| Compound | Symmetry | System | Method | Remark | Result | measured |
|---|---|---|---|---|---|---|
| Sn | Fm-3m | - | DFT-LDA | doubtful | mean carrier speed at the Fermi energy 15.48 10⁵ m/s | - |
| FeMn2Ni | P4/mmm | ε_biax = +0.5% in the (100) plane | DFT (PBE) | doubtful | DOS near EF (about ±0.2 eV) 1.481 states/eV per atom; mean carrier speed at the Fermi energy 2.518 10⁵ m/s; E(ε) − E(0) 0.564 meV atom⁻¹; mean biaxial stress (tension positive) 1.897 GPa | - |
| CoFe | Imma | +0.8% biaxial strain in the (001) plane | EAM (force field) | - | mean atomic volume 11.5 Å3/atom | unstrained CoFe (Pm-3m): volume 11.66 Å³/atom (diffraction) |
| wurtzite GaP | P63mc | - | SevenNet-0 (machine-learned potential) | - | mean atomic volume 20.9 Å3/atom | GaP (F-43m): volume 20.24 Å³/atom (diffraction) |
| C3Ge5Si2 | R3m | - | PET-OMat-S (machine-learned potential) | - | compression modulus 101 GPa | - |
| Ru3Rh | P-6m2 | -1% biaxial strain in the (0001) plane | DFT (PBE) | - | unit-cell parameter a 2.695 Å; lattice constant c 8.681 Å; crystallographic density Dx 12.35 g/cm³; mean nearest-neighbour (NN) spacing 2.647 Å; shortest Rh–neighbor distance in the first coordination shell 2.695 Å; longest Rh bond length in the first coordination shell 2.710 Å | - |
| Al3Ga3N4Sb2 | Amm2 | - | PBE+D3(BJ) | - | calculated VBM–CBM gap 0.00 eV | - |
| Hf5N6Zr | P-6m2 | - | RPBE | doubtful: it includes the strain energy of another functional's geometry | formation energy -1.72 eV per atom | - |